When KNa2VO4 (I-42m, no. 121) is calculated with r²SCAN, the energy of formation is -2.36 eV/atom.

We ran PBEsol with the coupling to phonons on NbGa3 (I4/mmm) and found that its Sommerfeld coefficient γ is 1.92 mJ/(mol K²).

When Ti3C2 (Immm, no. 71) is calculated with r²SCAN, the density is 4.59 g/cm³, the cohesive energy is 6.71 eV/atom and the states at Fermi level is 0.537 per eV per atom.

When Ti2GeO6 (C2/m) (temperature: 300) is calculated with Boltzmann equation in PET-MAD (on a structure that the potential relaxed and DFT didn't), the free path beyond which half of the heat is carried at 300 K by the Boltzmann equation in a learned potential is 30.2 nm.

When ThWN3 (Pm-3m, no. 221) is calculated with r2SCAN+rVV10, the net moment is 0.00 μB/atom.

We ran the Bethe-Salpeter equation for an X-ray absorption spectrum (on r2SCAN's bands) on ClO2F7 (C2) and found that its cross-section at the first peak of the O K edge by the Bethe-Salpeter equation is 7.089 Mb.

We ran r2SCAN+D4 on Li6GaAs3 (R-3c, no. 167) and found that its density is 3.08 g/cm³.

When Tl2Ba3I8 (P1, no. 1) is calculated with r2SCAN+rVV10, the calculated band gap is 3.61 eV.

When LaPd3 (I4/mmm, no. 139) is calculated with r²SCAN, the net moment is 0.00 μB/atom.

When cubic BaMoO3 is calculated with GGA-PBEsol, the energy of formation is -2.52 eV/atom. In experiments on BaMoO3 (Pm-3m), the formation enthalpy is -289 kcal/mol (298 K).

When ScZrRh5P2 (P4/mmm) is calculated with GGA-PBEsol, the volume is 14.7 Å³/atom.

We ran GGA-PBEsol on MgVFe4Si2 (P4/mmm, no. 123) and found that its volume is 10.9 Å³/atom.

We ran rev-vdW-DF2 on In4TaMoS4 (P-6m2, no. 187) and found that its net moment is 0.00 μB/atom.

When alpha-SnO (P4/nmm) is calculated with r2SCAN+rVV10, the volume is 17.2 Å³/atom. Experimentally, SnO (P4/nmm) has a volume of 18.13 Å³/atom (296 K, diffraction).

When AlB (P6_3/mmc, no. 194) is calculated with r2SCAN+rVV10, the energy of formation is 0.01 eV/atom.

We ran optB86b-vdW on Bi2InAlS5 (P3m1, no. 156) and found that its net moment is 0.00 μB/atom.